Calculated properties

r²SCAN predicts that VNbLi2S4 (space group P-6m2) has a Hill shear modulus of 61.76 GPa, a Hill-averaged Young's modulus of 149.3 GPa, an elastic constant C11 of 198.9 GPa, an elastic constant C12 of 52.54 GPa and an elastic constant C13 of 34.18 GPa.

GGA-PBEsol predicts that AlNiIrCu (space group Pmmm) (remark: doubtful: differences from other cells or methods may come from unequal k-meshes, smearings or other settings) has a Hill shear modulus of 83.13 GPa and a Hill-averaged Young's modulus of 221.4 GPa.

PET-MAD-S 1.6 (machine-learned potential) gives Zn2Pb3Te5 (space group R-3m) a Hill shear modulus of 14.27 GPa, a Hill-averaged Young's modulus of 38.68 GPa, an elastic constant C11 of 58.10 GPa, an elastic constant C12 of 41.25 GPa, an elastic constant C13 of 31.87 GPa and an elastic constant C33 of 74.86 GPa.

PET-OMAD-S (machine-learned potential) predicts that GaAlPd5Ca (space group Cmmm) has a Hill shear modulus of 51.63 GPa, a Hill-averaged Young's modulus of 136.2 GPa, a max. Γ phonon freq. (computed cell) of 353.2 1/cm, a total energy with respect to the I4mm-ordered phase of -0.413 meV per atom, a ν (Hill average) of 0.319 and a longitudinal wave speed c_L in a polycrystal of 4.643 km s⁻¹.

MACE-MPA-0 (machine-learned potential) predicts that Co6Hf2B (space group Fm-3m) has a Hill shear modulus of 78.85 GPa, a Hill-averaged Young's modulus of 206.9 GPa, an elastic constant C11 of 267.7 GPa, an elastic constant C12 of 140.7 GPa, an elastic constant C44 of 91.14 GPa and a ν (Hill average) of 0.312.

As measured, RuTaSi (orthorhombic TiFeSi type, Ima2) has a Debye temperature of 296 K (ceramic, calorimetric, low-temperature specific heat). PET-OMat-S (machine-learned potential) predicts that RuTaSi (space group Pnma) has a Hill shear modulus of 95.99 GPa, a Hill-averaged Young's modulus of 252.3 GPa, a ν (Hill average) of 0.314, a longitudinal wave speed c_L in a polycrystal of 5.542 km s⁻¹, a polycrystalline transverse sound velocity of 2.884 km s⁻¹ and a Debye temperature from elastic constants of 390.7 K.

r²SCAN predicts that CoCr (space group Pm-3m) (remark: doubtful) has a Hill shear modulus of 70.58 GPa, a Hill-averaged Young's modulus of 179.4 GPa, a ν (Hill average) of 0.271, a longitudinal wave speed c_L in a polycrystal of 5.429 km s⁻¹, a polycrystalline transverse sound velocity of 3.043 km s⁻¹ and a Debye temperature from elastic constants of 439.4 K.

PET-OMat-S (machine-learned potential) gives Al9Mn2Sr (space group P6/mmm) (remark: doubtful: it relaxed to a cell whose proportions differ from the given one's by over 8%) a Hill shear modulus of 41.50 GPa, a Hill-averaged Young's modulus of 102.6 GPa, an elastic constant C11 of 135.7 GPa, an elastic constant C12 of 54.69 GPa, an elastic constant C13 of 45.30 GPa and an elastic constant C33 of 66.46 GPa.

GGA-PBEsol gives LuSe2 (space group C2/m) a Hill shear modulus of 21.62 GPa, a Hill-averaged Young's modulus of 55.21 GPa, a ν (Hill average) of 0.277, a longitudinal wave speed c_L in a polycrystal of 3.122 km s⁻¹ and a polycrystalline transverse sound velocity of 1.733 km s⁻¹.

PET-MAD-S 1.6 (machine-learned potential) gives RhW2Ti3 (space group I4/mmm) (I4/mmm order with 67% unlike pairs) a Hill shear modulus of 54.33 GPa, a Hill-averaged Young's modulus of 148.1 GPa, a max. Γ phonon freq. (computed cell) of 296.3 1/cm, a total energy with respect to the P4/mmm-ordered phase of 45.30 meV per atom, a ν (Hill average) of 0.363 and a longitudinal wave speed c_L in a polycrystal of 4.797 km s⁻¹.

PET-OMat-S (machine-learned potential) predicts that Hf5CrCo4 (space group P4/mmm) has a Hill shear modulus of 59.93 GPa, a Hill-averaged Young's modulus of 157.6 GPa, an elastic constant C11 of 234.6 GPa, an elastic constant C12 of 112.4 GPa, an elastic constant C13 of 94.40 GPa and an elastic constant C33 of 208.2 GPa.

MACE-MPA-0 (machine-learned potential) predicts that Fe2Mn4GeSi (space group P-4m2) has a Hill shear modulus of 84.15 GPa, a Hill-averaged Young's modulus of 212.0 GPa, an elastic constant C11 of 294.4 GPa, an elastic constant C12 of 26.79 GPa, an elastic constant C13 of 119.2 GPa and an elastic constant C33 of 204.0 GPa.